* Mn1 Re1 Rh3 (I4mm): DFT (r2SCAN) E_form -0.22 eV per atom
* ThIrGe2 (Cmcm), (131) surface: DFT (r2SCAN) (remark: on (131), nearest to Ir and Th) r2SCAN dissociative adsorption energy of CH4 (adjacent fragments) 0.79 eV
* Mg-doped GaP (1×10¹³ cm⁻³) under +0.6% strain: VASP (r2SCAN) binding energy Eb 44.4 meV, dopant freeze-out temperature 50.8 K
* Ca1 Mg2 Sb2 (P-3m1): r2SCAN+rVV10 mean atomic volume 28.1 Å3/atom [experiment: volume 28.51 Å³/atom (diffraction)]
* boron-doped silicon with a dopant concentration of 10^19.5 cm⁻³, grown at 1200 °C under a hydrogen partial pressure of 10^−2 bar and subsequently annealed at 475 °C: VASP (PBEsol with hybrid band edges) log10 of the hole concentration in cm⁻³ 19.50, base-10 logarithm of the equilibrium solubility in cm⁻³ 19.95, supersaturation (μ − μ_sat) -0.233 eV
* Cs1 Sc1 Te2 (P63/mmc): r2SCAN+rVV10 mean atomic volume 35.4 Å3/atom
* L12 Pt3In (Pm-3m), (110)-oriented surface: DFT-PBE E_surf 1.38 J/m^2
* Cs1 Te3 Y2 (P-6m2): DFT-PBE total magnetic moment per atom 0.00 μB/atom
* Ca1 Lu1 Pd2 (Fm-3m): DFT (r2SCAN) E_form -0.78 eV per atom
* lead aluminate (PbAl2O4) (Ama2): vdW-DF3-opt2 total magnetic moment per atom 0.00 μB/atom
* Si: silicon with 1 Ge and 1 P added, and 3 Si removed, in charge state −2, structure 1665ce: DFT (r2SCAN) energy referenced to the starting point -0.34 eV
* perovskite-type YRh3B (Pm-3m), (111) surface: r2SCAN+rVV10 E_surf 2.51 J/m^2
* Li1 Nd1 Se2 (I41/amd): r2SCAN+rVV10 (remark: 4f moments left out) total magnetic moment per atom 0.00 μB/atom
* Al1 O2 Tl1 (Ima2): hybrid DFT (HSE06) computed direct band gap 3.76 eV
* O12 Pb4 Pt1 Ti3 (R3c): DFT (r2SCAN) ρ 9.06 g/cc, formation energy ΔEcp relative to the most competing phases 40 meV/atom, E_coh per atom 5.35 eV per atom
* Lu4 N4 O1 Y1 (I4/m), (100)-oriented surface: DFT-PBE E_surf 1.50 J/m^2
* B2 Mg1 Mo1 Zn1 (P3m1): DFT (r2SCAN) mean atomic volume 12.2 Å3/atom
* Cu2 Ni3 Sb6 (P-3m1): DFT (r2SCAN) E_form -0.09 eV per atom
* Ga1 Rh1 Sr1 (P4/nmm), (001)-oriented surface: r2SCAN+rVV10 workfunction 2.44 eV
* Cu2 Mg1 S2 (P41212): hybrid DFT (HSE06) computed electronic band gap 3.18 eV
* Cu4 La1 Sr1 (P6/mmm): DFT (r2SCAN) ρ 6.20 g/cc, formation energy ΔEcp relative to the most competing phases 25 meV/atom, E_coh per atom 3.66 eV per atom, N(EF) 0.67 per eV per atom
* Ag1 F7 Sn1 (P-1), (001)-oriented surface: band alignment in G0W0 (on r2SCAN's bands) ionization energy (G0W0) 11.58 eV, E_vac − E_CBM (G0W0, most stable face) 7.09 eV
* calcium iodide (CaI2) (P-3m1): r2SCAN+rVV10 computed direct band gap 4.67 eV
* Ge4 La3 Rh4 (Immm): DFT (r2SCAN) mean atomic volume 20.5 Å3/atom